Calculated properties

Compound	Space group	Case	lab value	Functional	Remark	Result
perovskite Ti3AlC	-	-	-	GAM	-	atomic volume 14.3 A^3/atom
CaMgZn2Al2	P-3m1, no. 164	-	-	GAM	doubtful: it relaxed to a cell whose proportions differ from the given one's by over 8%	atomic volume 18.7 A^3/atom
BaS	P63/mmc	-	-	r2SCAN	-	C33 101.6 GPa; C44 24.37 GPa; Poisson's ratio (Hill) 0.276; longitudinal acoustic velocity (polycrystalline average) 4.128 km s⁻¹; polycrystalline transverse sound velocity 2.296 km s⁻¹; Θ_D (elastic) 238.3 K
In4Co4BiSb3	P-43m, no. 215	+2% [110] uniaxial strain	-	rVV10	-	density of states N(E) averaged over approximately E_F ± 0.4 eV 0.769 states/eV per atom
YVN2	R-3m	-	-	SG4	-	E_form -1.33 eV atom⁻¹
Ag2AlBTeSe3	P1, no. 1	-	-	r2SCAN	-	conduction-band effective mass 0.17 m_0
A15 Ti3Au	-	-	-	LAK	-	E_form -0.30 eV atom⁻¹
Sc3Rh3Fe2CoCd3	Imm2	-	-	HSE12s	doubtful: it relaxed to a cell whose proportions differ from the given one's by over 8%	calculated E_g 0.00 eV
SnHfSi2O7	C2, no. 5	-	-	PBEsol	-	Θ_D (elastic) 477.7 K
TaTi3Sb2P2	P3m1, no. 156	-	-	PBEsol	-	bulk modulus B_0 134 GPa
NaTiPoTe	R-3m, no. 166	-	-	PBEsol	-	magnetic moment 0.22 Bohr magnetons per atom
Cs2ZrCl6	P-3m1	+1.5% uniaxial strain along [1-100], other dimensions held	Cs2ZrCl6 (Fm-3m): optical gap = 4.77 eV (nanostructure, UV-visible absorption onset)	MS1	-	calculated lowest direct bandgap 4.198 eV